Simulation summary

Measurements on NiSi (Pnma) at ambient pressure find a volume of 12.15 Å³/atom (diffraction). Within DFT (PBE), nickel monosilicide (space group Pmmn) (at 8 gigapascals) is found to have a V/N of 11.2 A^3/atom.
Mn₃S₄ (space group Fd3̄m) was studied in DFT (LDA) (remark: not the ground state; doubtful), where its V/N equals 15.7 A^3/atom.
La₂ScInO₆ (space group Fm3̄m) was studied in DFT (PBEsol), where its V/N equals 13.5 A^3/atom.
AgBiAsI (space group R3m) was studied in PBE+D3(BJ) (remark: doubtful), where its elastic constant C44 equals 7.13 GPa, its Voigt-Reuss-Hill Poisson ratio ν_VRH equals 0.392, its vL (polycrystal) equals 2.768 km/s, its transverse wave speed cT in a polycrystalline solid equals 1.165 km/s and its Debye temperature from elastic constants equals 129.9 K.
BaZn₂CTe (space group P3m1) was studied in PET-MAD-S 1.6 (machine-learned potential) (remark: without LO-TO splitting), where its highest-frequency Γ mode without LO–TO splitting equals 546 cm^-1.
A two-dimensional crystal of Ga₃TeS₂ (in-plane uniaxial ε = +1.5%, ⊥ shortest lattice translation) was studied in DFT (PBE), where its electron affinity equals 4.08 eV.
Cu₆AsPO₈ (space group P23) was studied in DFT (LDA) (remark: doubtful), where its DOS near EF (about ±0.4 eV) equals 0.165 states/eV per atom.
Within MACE-MPA-0 (machine-learned potential), θ-CuGa2 (space group P4/mmm) (-2.25% biaxial strain in the (001) plane) is found to have a softest optical mode frequency at q = 0 (negative if unstable) of 72.05 cm^-1.
As measured, unstrained CdS (wurtzite, P63mc) has a band gap of 2.42 eV (at Γ). Within HSE06@PBE, CdS (space group P63mc) (on the lattice of CdSe) is found to have a computed energy gap of 1.75 eV.
Within DFT (PBE), In₃Cu₅O₄ (space group Pm) (at 4.5 gigapascals) is found to have a ρ_calc of 6.705 g cm⁻³, an average distance from each atom to its closest neighbor of 1.964 Å, a shortest Cu nearest-neighbour distance of 1.831 Å, a longest Cu–neighbour distance in the first coordination sphere of 1.951 Å and a relative volume variation of -14.52 %.
Within DFT (PBE), BaIrAgIn2 (space group I4mm) is found to have a DOS near EF (about ±0.2 eV) of 0.577 states/eV per atom.
LaYAl₂O₆ (space group R32) was studied in LAK, where its computed direct band gap equals 5.389 eV.
rock-salt ZrO (space group Fm-3m) was studied in DFT (PBEsol) (remark: doubtful), where its DOS near EF (about ±0.2 eV) equals 0.486 states/eV per atom.
Within MACE-MPA-0 (machine-learned potential), TiSnSi₂O₈ (space group Pm) is found to have a formation energy of -2.54 eV per atom.
Within MACE-MPA-0 (machine-learned potential), VAg₃ (space group Pm3̄m) is found to have a softest optical mode frequency at q = 0 (negative if unstable) of 83.78 cm^-1.
WCr₃O₁₂ (space group Pm) was studied in rVV10, where its conduction-band effective mass equals 1.83 m_0.
WSSe (space group P6̄m2) (ordered P6̄m2 structure with 7% unlike-atom pairs) was studied in PET-OMAD-S+D3(BJ) (machine-learned potential), where its formation energy equals -0.79 eV per atom.
Measurements on TiZn (Pm-3m) find a = 3.146 Å (B2 (CsCl type)). Within DFT (PBEsol), CsCl-type TiZn is found to have a ρ_calc of 6.303 g cm⁻³, an average distance from each atom to its closest neighbor of 2.686 Å, a lattice parameter a of 3.101 Å and an average distance from the Ti site to its 8 nearest neighbors of 2.686 Å.
Within SCAN, RbCuMnN₂ (space group P4̄m2) is found to have a total magnetic moment per atom of 0.60 Bohr magnetons per atom.
Within DFT (PBEsol), Ba₃In₂O₃S₃ (space group Imm2) is found to have a computed energy gap of 0.75 eV.
Within GFN1-xTB (tight binding), Ga4P3Bi (space group P-4m2) is found to have a V/N of 25.7 A^3/atom.
Au₃Cu₃Sn₂ (space group Amm2) (+3% uniaxial strain parallel to [100]) was studied in DFT (PBEsol), where its DOS near EF (about ±0.2 eV) equals 0.275 states/eV per atom and its uniaxial stress σ (positive in tension) equals 1.175 GPa.
wurtzite boron monophosphide was studied in DFT (PBEsol), where its hole effective mass mh* harmonically averaged over directions equals 0.363 m_0.
Within DFT (r2SCAN), FeInO3 (space group R32) (at 4 GPa) is found to have a total magnetic moment per atom of 0.00 Bohr magnetons per atom.